Calculated properties

SnPtS2Se2 [P2/m], two-dimensional crystal, 1 layer by PBE0@PBE -> ionization potential (IP) 6.94 eV
ZrGeO4, (001) slab, about 10 Å thick, with S for the outermost O by PBE0@PBE -> ionization potential (IP) 6.95 eV
VNiSi [F-43m], (110) surface, 7.8 Å film by DFT (PBE) -> ionization potential (IP) 4.78 eV
ordered Mg0.5Cd0.5I1.25Cl0.75, two-dimensional crystal by DFT-LDA (remark: doubtful) -> ionization potential (IP) 6.33 eV
2H-WS2 [P63/mmc], sheet, 1 layer by HSE06@PBE -> ionization potential (IP) 5.88 eV [observed: WS2 (R3m): ionisation energy 5.74 eV (film, 1 layer)]
BiTeCl [P6_3mc], two-dimensional crystal, 3 layers by HSE06@PBE (remark: doubtful: the step to a band edge, which was taken from another method's bands, may not hold here) -> ionization potential (IP) 7.22 eV
zinc blende GaSb, (110) face, 17.6 Å film by DFT (PBE) -> ionization potential (IP) 4.48 eV [observed: ionisation energy 4.76 eV (single crystal, (110) face, photoelectric threshold)]
InGaSTe, sheet by HSE06@PBE (remark: doubtful) -> ionization potential (IP) 5.71 eV
ordered Mg0.4Cd0.4Hg0.2Te0.2Se0.8 [C2], (100) face, 4.8 Å film by HSE06@PBE -> ionization potential (IP) 6.22 eV
ferroelectric LiTaO3, (11-20) face, 5.1 Å film by PBE0@PBE -> ionization potential (IP) 7.91 eV
BN [P-6m2], sheet, 4 layers by r2SCAN+rVV10 (remark: doubtful) -> ionization potential (IP) 6.10 eV
molybdenum selenide (MoSe2), Fe on the Mo site (Fe(Mo)) in a sheet, 25% Fe by r2SCAN meta-GGA -> ionization potential (IP) 5.05 eV